Within GGA-PBEsol, AlBPSb in P3m1, No. 156 (P = 6 GPa) (remark: without LO-TO splitting) is found to have a highest phonon wavenumber at q = 0 (without LO–TO splitting) of 704 1/cm.
Within BLYP+D3(BJ), Mg₂PI in R-3m, No. 166 (remark: without LO-TO splitting) is found to have a highest phonon wavenumber at q = 0 (without LO–TO splitting) of 320 1/cm.
NaCl-type hafnium monocarbide was studied in GGA-PBE (remark: without LO-TO splitting), where its highest phonon wavenumber at q = 0 (without LO–TO splitting) equals 426 1/cm.
InAs (indium(III) arsenide) was studied in GGA-PBE (remark: without LO-TO splitting), where its highest phonon wavenumber at q = 0 (without LO–TO splitting) equals 199 1/cm. As measured, it has a highest zone-centre phonon of 218.7 cm⁻¹ (zinc blende, 300 K, micro-Raman backscattering).